Simulation summary

Ni1 O12 Re2 Sr4 [#166] by r2SCAN (remark: the magnetic order is undecided) → maximum atomic magnetic moment μ_max 1.67 Bohr magnetons, net magnetization 0.00 T, energetic preference for ferromagnetism over the lowest-lying alternative ordering 0.0 meV per magnetic atom
Co1 Ge1 Mn2 [#119] by r2SCAN → maximum atomic magnetic moment μ_max 3.34 Bohr magnetons, net magnetization 0.23 T, magnitude of the spin polarisation P at the Fermi energy 82 %, energetic preference for ferromagnetism over the lowest-lying alternative ordering -60 meV per magnetic atom; vs observed: Co1 Ge1 Mn2 (F-43m): saturation moment per atom 0.7475 μB (polycrystal, 5 K, SQUID)
Cu2 I6 Tc1 [#148] by r2SCAN → maximum atomic magnetic moment μ_max 2.23 Bohr magnetons, net magnetization 0.00 T, energetic preference for ferromagnetism over the lowest-lying alternative ordering -17 meV per magnetic atom
perovskite InCrO3 by r²SCAN+U → maximum atomic magnetic moment μ_max 2.41 Bohr magnetons, net magnetization 0.00 T, energetic preference for ferromagnetism over the lowest-lying alternative ordering -17 meV per magnetic atom; vs observed: ordered moment 2.5 μB (for Cr, at 1.5 K, by neutron diffraction, on a polycrystal)